Q: What does PBE give for tetragonal lanthanum niobate (P = 6 GPa)?
A: The lattice parameter a is 5.361 Å, the lattice parameter c is 11.46 Å, the density is 5.967 g cm⁻³, the ⟨d_NN⟩ is 1.970 Å, the d_min(La–first shell) is 2.474 Å and the maximum first-shell La–neighbour separation r_max is 2.481 Å.
As measured, LaNbO4 (monoclinic, C2/c) at ambient pressure has a density of 5.906 g/cm³ (powder, X-ray density, XRD unit cell).

Task: estimate the r²SCAN result for lutetium tantalate (P-4m2) (remark: doubtful).
Answer: effective mass of electrons 0.72 m0

Q: What does PBE give for Ag11CuSn4 (Pmm2) ((001) plane strained biaxially by -2.4%)?
A: The lattice parameter a is 4.680 Å, the lattice parameter b is 5.915 Å, the lattice parameter c is 10.80 Å, the density is 9.582 g cm⁻³, the ⟨d_NN⟩ is 2.909 Å and the d_min(Sn–first shell) is 2.912 Å.

Task: estimate the PBEsol result for thenardite-type silver sulphate ((100) plane strained biaxially by -3%).
Answer: effective mass of electrons 0.48 m0

Q: What does PBE+D3 give for a free-standing 2D crystal of BiSbSe3?
A: The EA is 4.99 eV.

Task: estimate the r2SCAN+D3(BJ) result for Ga4TeSe3 (P-3m1) (P-3m1 order with 0% unlike pairs).
Answer: mean atomic volume 25.9 Å³/atom

Q: What does BKS (force field) give for SiO2 (C2)?
A: The mean atomic volume is 17.6 Å³/atom.
In experiments on SiO2 (P3221), the volume is 12.55 Å³/atom (diffraction).

Task: estimate the PET-OMat-S (machine-learned potential) result for Ga3PAsSb (Imm2).
Answer: mean atomic volume 24.8 Å³/atom

Q: What does PBEsol give for TaWCN (Cm) (uniaxial strain ∥ [010]: +4.5%)?
A: The maximum first-shell W–neighbour separation r_max is 2.241 Å and the average lateral strain is -0.975 %.

Task: estimate the PBEsol result for Sc4Ga3N7 (Cm).
Answer: E_form -1.22 eV per atom

Q: What does PBEsol give for WMoSi4 (P2) (+1.5% (100) biaxial strain, out-of-plane dimension fixed)?
A: The E(ε) − E(0) is 10.27 meV/atom and the average in-plane stress (tensile positive) is 8.049 GPa.

Q: What does PBEsol give for PdAuSn6Bi2 (C2)?
A: The mean distance between the palladium site and the 8 closest atoms is 2.826 Å.

Q: What does PET-OMat-S (machine-learned potential) give for MnFeGe2 (P21) (-1.6% uniaxial strain along [100])?
A: The mean atomic volume is 13.1 Å³/atom.

Q: What does PBEsol give for La2YLuO6 (P3m1)?
A: The lattice parameter a is 3.755 Å, the lattice parameter c is 11.76 Å, the density is 7.373 g cm⁻³, the ⟨d_NN⟩ is 2.281 Å, the d_min(Lu–first shell) is 2.118 Å and the maximum first-shell Lu–neighbour separation r_max is 2.200 Å.

Task: estimate the HSE06@PBE result for Au2BiAsO8 (C2) (uniaxial strain ∥ [100]: +1%).
Answer: calculated smallest direct gap 2.521 eV

Q: What does PBEsol give for ScHfMo2Ga2 (Amm2) (+1.5% uniaxial strain along [010])?
A: The lattice parameter a is 8.633 Å, the lattice parameter b is 5.309 Å, the lattice parameter c is 9.027 Å, the density is 8.906 g cm⁻³, the ⟨d_NN⟩ is 2.717 Å and the d_min(Mo–first shell) is 2.513 Å.